In the lab, GaZrPd2 (Fm-3m) shows a = 6.375 Å (polycrystal, powder XRD).
Q: What does PBEsol give for GaZrPd2 [Fm-3m]?
A: The a-axis lattice constant is 6.369 Å.

Task: estimate the r2SCAN+D4 result for W2YbLiO8 [P2/c].
Answer: calculated bandgap energy 0.98 eV

Measurements on BaTe (Fm-3m) find a volume of 42.62 Å³/atom (diffraction).
Task: estimate the optB86b-vdW result for NaCl-type BaTe.
Answer: volume 42.7 Å3/atom

Task: estimate the MS2 result for TaNi3 [P21/m].
Answer: net spin moment 0.00 μB/atom

When CeO2 (Fm-3m) is measured, the formation enthalpy is -260.2 kcal/mol (fluorite, 298 K).
Task: estimate the MS2 result for ceria (CeO2) [Fm-3m].
Answer: formation energy from the elements -3.52 eV per atom

Task: estimate the PBEsol result for Cr23C6 [Fm-3m].
Answer: Cr spin moment 0.00 μ_B

When RbBH4 (Fm-3m) is measured, the formation enthalpy is -246 kJ/mol (298 K).
Task: estimate the revTPSS result for cubic RbBH4 [F-43m].
Answer: formation energy from the elements -0.41 eV per atom

Q: What does r2SCAN-L give for TaCl5 [C2/m]?
A: The a-axis lattice constant is 18.716 Å, the lattice parameter b is 17.999 Å, the unit cell dimension c is 5.968 Å and the interaxial angle β is 90.59 °.

Q: What does an optimally tuned hybrid give for Ho2Ba3P4S16 [Pbcn] (on the r2SCAN structure) (remark: 4f levels left out)?
A: The calculated minimum direct band gap is 4.27 eV.

In experiments on Pt3Fe (Pm-3m), the ordered moment is 3.3 μB (Cu3Au type, for Fe, 0 K, saturation moment).
Q: What does MS2 give for L12 Pt3Fe [Pm-3m]?
A: The Fe spin moment is 3.49 μ_B and the Pt spin moment is 0.15 μ_B.

In experiments on Co2FeSi (Fm-3m), the saturation moment per atom is 1.48 μB (1.8 K, SQUID magnetometry).
Task: estimate the AM05 result for Co2FeSi [Fm-3m].
Answer: net spin moment 1.30 μB/atom

As measured, PbCsCl3 (Pm-3m) has a volume of 35.22 Å³/atom (diffraction).
Task: estimate the r2SCAN result for α-PbCsCl3.
Answer: volume 36.6 Å3/atom